Within BLYP, Hf3 Pt1 (No. 63) (on the lattice of Hf3Co) is found to have a calculated band gap of 0.0 eV.
MgTiF6 (P-31c) was studied in B3PW91, where its calculated smallest direct gap equals 7.176 eV.
Within optB88-vdW, F5 Ta1 (No. 85) (remark: doubtful) is found to have a hole mass (harmonic mean over directions) of 8.359 m_e.
Cu3 Ge1 O4 (No. 121) was studied in DFT-r2SCAN, where its net moment equals 0.1 μB per atom.
Within DFT-r2SCAN, B1 Pt1 (No. 139) is found to have a volume of 14 Å³ per atom. As measured, B1 Pt1 (P63/mmc) has a volume of 9.91 Å³/atom (diffraction).
Within DFT-PBEsol, La2Pt2CuAuZn4 (P-4m2) (+1.5% uniaxial strain along [110]) is found to have a volume of 19 Å³ per atom.
Ag9 Pd1 (No. 83) was studied in DFT-r2SCAN, where its density equals 10.51 g/cm³, its mean distance to the nearest neighbour equals 2.857 Å and its mean distance from the Pd site to its 12 nearest neighbours equals 2.872 Å.
Within DFT-r2SCAN, U2NiZnSn2 (P-6m2) (+3% biaxial strain in the (0001) plane, other dimensions held) is found to have a density of states within about 0.2 eV of the Fermi level of 0.824 states/eV per atom, a spin polarisation near the Fermi level of 42.22 %, a largest spin moment on one atom of 2.905 μB, an energy relative to the unstrained cell of 24.39 meV/atom and a mean in-plane stress, positive in tension of 6.129 GPa.
Within PET-OMat-S (machine-learned potential), SrTaH7 (P21/m) (at 9 GPa) is found to have a volume of 9 Å³ per atom.
Ag1 Ni1 Sn1 (No. 216) was studied in DFT-PBEsol (remark: without LO-TO splitting), where its top optical phonon equals 215 cm⁻¹.
Within MACE-MPA-0 (machine-learned potential), Mn2RhAuSb2 (P-4m2) is found to have an elastic constant C44 of 29.56 GPa, a Poisson's ratio (Hill average) of 0.380, a longitudinal speed of sound in a polycrystal of 3.813 km/s, a transverse speed of sound in a polycrystal of 1.675 km/s and an elastic Debye temperature of 205.3 K.
Cu1 In1 Mn2 S4 (No. 121) was studied in DFT-HSE06, where its net moment equals 0.0 μB per atom.
Al3 As2 B3 N4 (No. 156) (-1% biaxial strain in the (0001) plane) was studied in DFT (LDA), where its density of states within about 0.4 eV of the Fermi level equals 0.097 states/eV per atom.
Hf1 In1 Pd2 (No. 123) (-0.8% biaxial strain in the (001) plane) was studied in DFT-PBEsol, where its volume equals 18 Å³ per atom.
Within r²SCAN+rVV10, Cr1 Cs1 H6 Mg1 Rb1 (No. 156) (spins ferromagnetic) is found to have a volume of 16 Å³ per atom.
Ga1 Ge1 Mn6 (No. 123) (+2% biaxial strain in the (100) plane) was studied in HSEsol, where its net moment equals 1.0 μB per atom.
PdGaSn (R3m) was studied in PET-OMat-S (machine-learned potential), where its elastic constant C11 equals 78.18 GPa, its elastic constant C12 equals 65.43 GPa, its elastic constant C13 equals 49.22 GPa, its elastic constant C33 equals 130.0 GPa and its elastic constant C44 equals -15.65 GPa.
Cd1 Cu2 S2 Si1 Te2 (No. 5) was studied in SevenNet-0 (machine-learned potential) (remark: without LO-TO splitting), where its top optical phonon equals 442 cm⁻¹.
BaCr2O5 (Pmmn) (+4.5% uniaxial strain along [001]) was studied in DFT (LDA) (remark: doubtful: the gap is so narrow that the bands may be crossed or inverted), where its calculated band gap equals 0.1 eV.
Within DFT-r2SCAN, Cu9 Mn2 Sb1 (No. 123) (remark: doubtful: it includes the strain energy of another functional's geometry) is found to have an energy of formation of 0.0 eV per atom.
As1 Ga8 N4 P2 Sb1 (No. 8) was studied in DFT-PBEsol, where its energy of formation equals -0.1 eV per atom.
Be2 Cd2 S1 Se4 Zn1 (No. 8) (P1 order with 50% unlike pairs) was studied in DFT-r2SCAN, where its energy relative to the Cm order with 42% unlike pairs equals 5.620 meV/atom.
Within DFT-PBEsol, Ti2Ta2CoAl7 (Imm2) (-1.5% biaxial strain in the (001) plane, other dimensions held) is found to have a net moment of 0.0 μB per atom.
Within DFT-PBEsol, L10 FePd (No. 123) is found to have a net moment of 1.6 μB per atom. In the lab, Fe0.5Pd0.5 (alloy, Fm-3m) shows a saturation moment per atom of 1.604 μB.